Calculated properties

| compound | space group | theory | remark | result | experiment |
|---|---|---|---|---|---|
| Ca6SnGeO2 | Fm-3m, no. 225 | PBEsol+D3 | doubtful | Hill shear modulus 52.92 GPa; VRH-averaged elastic modulus E 124.5 GPa; νH 0.176; longitudinal wave velocity of the polycrystalline aggregate 6.017 km/s; transverse wave speed cT in a polycrystalline solid 3.774 km/s; Debye temperature from elastic wave velocities 450.4 K | - |
| SnGeSi4O12 | C2 | SevenNet-0 (machine-learned potential) | - | Hill shear modulus 29.24 GPa; VRH-averaged elastic modulus E 66.56 GPa; highest Gamma-point phonon wavenumber of the calculated cell 1125 cm⁻¹; νH 0.138; longitudinal wave velocity of the polycrystalline aggregate 4.669 km/s; transverse wave speed cT in a polycrystalline solid 3.025 km/s | - |
| Ba2SrSn3O9 | P-3m1, no. 164 | rigid-ion Morse (force field) | - | Hill shear modulus 91.87 GPa; VRH-averaged elastic modulus E 229.9 GPa; elastic constant C11 278.8 GPa; elastic constant C12 93.20 GPa; elastic constant C13 91.13 GPa; elastic constant C33 279.2 GPa | - |
| rock-salt sodium fluoride | Fm-3m, no. 225 | r2SCAN+D3(BJ) | - | Hill shear modulus 36.71 GPa; VRH-averaged elastic modulus E 90.65 GPa; elastic constant C11 129.4 GPa; elastic constant C12 20.67 GPa; elastic constant C44 28.09 GPa; νH 0.234 | shear modulus 31 GPa (rocksalt), Young's modulus 76 GPa, C11 108.5 GPa (4.2 K), C12 22.9 GPa (4.2 K), C44 28.22 GPa, Poisson's ratio 0.236 (NaCl structure, polycrystal, 298 K, Voigt-Reuss-Hill average of single-crystal constants, from single-crystal elastic constants) |
| HfZrGe2O8 | I-4 | MACE-MPA-0 (machine-learned potential) | - | Hill shear modulus 90.44 GPa; VRH-averaged elastic modulus E 237.3 GPa; elastic constant C11 388.7 GPa; elastic constant C12 148.1 GPa; elastic constant C13 135.1 GPa; elastic constant C33 297.2 GPa | - |
| Sn2Si2Ge3C | R3m, no. 160 | PET-OMAD-S (machine-learned potential) | - | Hill shear modulus 37.24 GPa; VRH-averaged elastic modulus E 95.62 GPa; elastic constant C11 126.2 GPa; elastic constant C12 47.51 GPa; elastic constant C13 41.18 GPa; elastic constant C33 153.1 GPa | - |
| zinc-blende aluminum monophosphide | - | PET-OMat-S (machine-learned potential) | - | Hill shear modulus 47.49 GPa; VRH-averaged elastic modulus E 119.4 GPa; elastic constant C11 125.7 GPa; elastic constant C12 60.13 GPa; elastic constant C44 60.89 GPa; νH 0.257 | - |
| Gd4LuSc3O12 | P-1, no. 2 | SevenNet-l3i5 (machine-learned potential) | - | Hill shear modulus 71.75 GPa; VRH-averaged elastic modulus E 186.5 GPa; highest Gamma-point phonon wavenumber of the calculated cell 633.2 cm⁻¹; mixing energy relative to GdScO3 and GdLuO3 in the Pnma structure 3.637 meV atom⁻¹; νH 0.299; longitudinal wave velocity of the polycrystalline aggregate 5.908 km/s | - |
| SnSiGe2 | P-4m2, no. 115 | GFN1-xTB (tight binding) | - | Hill shear modulus 27.38 GPa; VRH-averaged elastic modulus E 72.95 GPa; mixing energy relative to SiGe and SnGe in the F-43m structure -32.07 meV atom⁻¹; νH 0.332; longitudinal wave velocity of the polycrystalline aggregate 4.764 km/s; transverse wave speed cT in a polycrystalline solid 2.387 km/s | - |
| Li4MnFe3As4O16 | Pm, no. 6 | CHGNet 0.3.0 (machine-learned potential) | not the ground state | Hill shear modulus 22.13 GPa; VRH-averaged elastic modulus E 59.32 GPa; highest Gamma-point phonon wavenumber of the calculated cell 784.5 cm⁻¹; mixing energy relative to LiMnAsO4 and LiFeAsO4 in the Pnma structure -0.290 meV atom⁻¹; νH 0.340; longitudinal wave velocity of the polycrystalline aggregate 4.751 km/s | - |
| TaNb6N7 | P-6m2, no. 187 | PBE | doubtful | Hill shear modulus 223.5 GPa; VRH-averaged elastic modulus E 543.6 GPa; elastic constant C11 589.9 GPa; elastic constant C12 196.4 GPa; elastic constant C13 132.9 GPa; elastic constant C33 776.8 GPa | - |
| Co4HfZrGe4 | Cmmm, no. 65 | MACE-MPA-0 (machine-learned potential) | - | Hill shear modulus 67.54 GPa; VRH-averaged elastic modulus E 179.4 GPa; highest Gamma-point phonon wavenumber of the calculated cell 323.9 cm⁻¹; νH 0.328; longitudinal wave velocity of the polycrystalline aggregate 5.401 km/s; transverse wave speed cT in a polycrystalline solid 2.733 km/s | - |